DFT results

DFT-PBEsol run on monoclinic CGeSi2 (space group C2/m, #12) finished: volume per atom = 16 A^3/atom
r2SCAN+D3(BJ) run on triclinic HfS2Se4TiZr (space group P-1, #2) finished: ρ = 5.514 g cm⁻³, nearest-neighbor distance averaged over all atoms = 2.549 angstrom, lattice constant a = 7.058 angstrom, b-axis length = 7.059 angstrom, cell parameter along the c axis = 9.685 angstrom, Hf–neighbour distance averaged over the 6 closest atoms = 2.595 angstrom
hybrid DFT (HSE06) run on tetragonal Lu3Nb4ScSi4 (space group I4mm, #107) (remark: doubtful: it includes the strain energy of another functional's geometry) finished: E_mix (ref. ScNbSi and LuNbSi, both P4/nmm) = 4.116 meV atom⁻¹
TASK run on tetragonal Al2GaY (space group P4/mmm, #123), Sn(Al) center, 1 in every 16 substituted finished: density of electronic states g(E) within roughly 0.4 eV on either side of the Fermi level = 0.293 states/eV per atom
TM run on tetragonal Ir2RuW3 (space group P4/mmm, #123), (101) slab, slab thickness = 10.7 Å finished: density of electronic states g(E) within roughly 0.2 eV on either side of the Fermi level = 0.855 states/eV per atom
AM05 run on 24R-SiC (space group R3m), Re substituting for Si (site 6 of 8), 4.17% Re finished: highest spin magnetic moment among all atomic sites = 0.593 μB
DFT-PBEsol run on Ag4Cd2Sn2Te7Se (space group P1), close pair finished: calculated highest occupied to lowest unoccupied eigenvalue gap = 0.000 eV
WC run on trigonal AuIn6Sr2 (space group P-3, #147), neutral V(In) center, 27 atoms per supercell finished: density of electronic states g(E) within roughly 0.4 eV on either side of the Fermi level = 0.480 states/eV per atom
DFT (r2SCAN) run on rhombohedral N8Y5Zr3 (space group R-3m, #166), Bi(Zr) center, 1 in every 6 substituted finished: lattice constant a = 6.779 angstrom, cell parameter along the c axis = 16.61 angstrom, mean dopant-site bond length (CN = 6) = 2.472 angstrom, atomic volume change ΔΩ/Ω_0 = 2.264 %
DFT (r2SCAN) run on orthorhombic S2SbSc4 (space group Cmcm, #63) finished: elastic Debye temperature θ_D = 406.5 K
PET-OMat-S (machine-learned potential) run on trigonal Ge2Pd3Pt3Si (space group P3, #143), neutral Si(Ge) center (3-fold site), pure-element reservoirs, 27-atom supercell finished: formation enthalpy = -0.5 eV
HISS run on cubic GaPdY2 (space group Fm-3m, #225) finished: density of electronic states g(E) within roughly 0.4 eV on either side of the Fermi level = 0.447 states/eV per atom
DFT (r2SCAN) run on Ga4SnSb2Te (space group I-42m), Bi substituting for Te, 1 in 4 finished: substitution energy E_sub = 1.0 eV
hybrid DFT (HSE06) run on Ba2AgO4 (space group I4/mmm), (001) surface, 12.9 Å film (remark: doubtful: it includes the strain energy of another functional's geometry) finished: surface energy γ = 0.4 J/m²
DFT (LDA) run on tetragonal Ag3PtZn4 (space group P4/mmm, #123) finished: density of electronic states g(E) within roughly 0.2 eV on either side of the Fermi level = 0.289 states/eV per atom
DFT (r2SCAN) run on trigonal MoN6TaW4 (space group P3m1, #156), C(N) center (site 2 of 6), 1 in every 24 substituted finished: lattice constant a = 2.963 angstrom, cell parameter along the c axis = 18.86 angstrom, mean dopant-site bond length (CN = 4) = 2.064 angstrom, atomic volume change ΔΩ/Ω_0 = 0.404 %
SevenNet-0 (machine-learned potential) run on rhombohedral InRhSrZn (space group R3m, #160), Pt(Rh) center, 1 in every 8 substituted finished: substitution energy E_sub = -0.8 eV
HLE17 run on trigonal Al4AsN2P (space group P3m1, #156), (11-20) slab, slab thickness = 8.8 Å finished: VBM depth below vacuum = 6.0 eV
hybrid DFT (HSE06) run on monoclinic Ge2Lu2O7 (space group C2/m, #12), neutral V(Ge) center, 33 atoms per supercell finished: calculated highest occupied to lowest unoccupied eigenvalue gap = 2.880 eV, total magnetic moment per cell = 4 μB, highest spin magnetic moment among all atomic sites = 0.905 μB
DFT (r2SCAN) run on orthorhombic Br4CdNa2 (space group Cmmm, #65), neutral V(Br) center (4-fold site), pure-element reservoirs, 28-atom supercell finished: formation enthalpy = 3.8 eV
SOGGA11 run on orthorhombic BiMg4O12P2Sb (space group Amm2, #38) finished: hole effective mass m_h* harmonically averaged over directions = 4.822 m_0, E_mix (ref. Mg2BiPO6 and Mg2SbPO6, both Cmcm) = -0.829 meV atom⁻¹
DFT (LDA) run on tetragonal CrO5P (space group P4/n, #85), isolated sheet, layer count 1 (remark: doubtful: it includes the strain energy of another functional's geometry) finished: formation energy = -2.1 eV per atom
DFT (r2SCAN) run on CuCr2O4 (space group Fd-3m) finished: density of electronic states g(E) within roughly 0.4 eV on either side of the Fermi level = 0.477 states/eV per atom, spin polarization near the Fermi level = 99.77 %, highest spin magnetic moment among all atomic sites = 2.467 μB; vs lab value: CuCr2O4 (Fddd): ordered moment 2.61 μB (for Cr, 2 K, neutron powder diffraction)
rev-vdW-DF2 run on Ca2MgIn6 (space group P-3m1), (10-10) surface, 11.1 Å film (remark: doubtful: it includes the strain energy of another functional's geometry) finished: surface energy γ = 0.6 J/m²
revTPSS run on orthorhombic MoSeTe3W (space group Pmm2, #25), neutral V(W) center (next to 2 Se and 4 Te), pure-element reservoirs, 24-atom supercell (remark: doubtful: it includes the strain energy of another functional's geometry) finished: formation enthalpy = 3.3 eV
r2SCAN+rVV10 run on tetragonal Ag4Cu (space group P4/mmm, #123), (101) slab, slab thickness = 8.4 Å finished: E_vac − E_F = 4.3 eV
N12 run on rhombohedral O4PuSr (space group R-3m, #166), neutral Pu(Sr) center, 24 atoms per supercell (remark: doubtful) finished: density of electronic states g(E) within roughly 0.4 eV on either side of the Fermi level = 0.716 states/eV per atom, spin polarization near the Fermi level = 100 %
DFT (LDA) run on orthorhombic MoNbS8Zr2 (space group Imm2, #44), neutral V(S) center (site 4 of 4), 24 atoms per supercell finished: density of electronic states g(E) within roughly 0.4 eV on either side of the Fermi level = 0.431 states/eV per atom
DFT (r2SCAN) run on orthorhombic Fe3O4 (space group Amm2, #38), Be(Fe) center (site 1 of 2), 1 in every 18 substituted (remark: doubtful: a label or description may not fit the structure that was computed) finished: mean dopant-site bond length (CN = 6) = 2.001 angstrom
DFT (LDA) run on Pd4Ag5 (space group I4/mmm), Mg substituting for Ag (next to 6 Ag and 6 Pd), 1 in 15 (remark: doubtful: it includes the strain energy of another functional's geometry) finished: substitution energy E_sub = -1.7 eV
DFT (r2SCAN) run on tetragonal Pd9Ti2V (space group P4/mmm, #123), neutral antisite vanadium on the titanium sublattice, 48 atoms per supercell finished: average displacement of first-nearest-neighbor atoms away from the defect site = 0.009 angstrom, maximum host-atom displacement = 0.028 angstrom
DFT (r2SCAN) run on monoclinic Hf3N8Ti2Zr3 (space group Cm, #8), neutral V(Ti) center (site 2 of 2), 48 atoms per supercell finished: average displacement of first-nearest-neighbor atoms away from the defect site = 0.127 angstrom, maximum host-atom displacement = 0.137 angstrom